Simulation summary

2H-LiNbS₂ by r2SCAN+rVV10 -> volume per atom 15.7 Å³ per atom; vs measured: volume = 15.49 Å³/atom (diffraction)
AcOCl (P4/nmm, #129) by HSE06 -> calculated Eg^dir 5.82 eV
La₂Rh₂Pb (P4/mbm, #127) by r2SCAN -> volume per atom 23.7 Å³ per atom
SnO:Na ([Na] = 10^17.2 cm⁻³, growth temperature 450 °C, anion share 1) by VASP (PBEsol with hybrid band edges) (remark: in holes, at the solubility limit) -> base-10 logarithm of the doping limit per cm³ 18.39
calcite-type InBO3 (R-3c), N on O's site by HSE06 -> HSE06 donor charge transition level below the conduction band minimum 4.70 eV
ZrMoRu₂P₂ (Pmn2₁, #31), (120) face by PET-MAD, on structures that it relaxed and DFT didn't (remark: on (120), nearest to Mo and Ru) -> activation energy for dissociative chemisorption of N₂(g) (ML potential energies and geometries) 0.90 eV, activation energy for N₂* dissociation (ML potential energies and geometries) 1.80 eV, transition-state energy for N₂ dissociation (MLIP energies and geometries) 0.90 eV, E_ads(dissociated N₂, adjacent fragments, MLIP//MLIP) -0.53 eV
CaRu₂As₂ (I4/mmm, #139) by r2SCAN+rVV10 -> net spin moment 0.00 μB/atom
Li2Ac3Rh7 (R-3m), (0001) surface, another cut by r2SCAN -> surface energy 1.13 J/m2
CrUO₅(SeO₄) (P1̄, #2) by r2SCAN+rVV10 -> E_form -1.84 eV atom⁻¹
2H-CdI₂ by r2SCAN+D4 -> density 5.53 g/cm³, signed distance to the hull of all other phases (positive above) -80 meV per atom; vs measured: density = 5.67 g/cm³ (α (C6))
NbO(AsO₄) (C2, #5), (100) face by HSE06, with the vacuum from r2SCAN+rVV10 -> ionization energy I from DFT-HSE06 9.97 eV, electron affinity χ of the lowest-energy surface calculated with HSE06 5.29 eV
ScAl₃O₆ (R3, #146) by r2SCAN -> volume per atom 9.2 Å³ per atom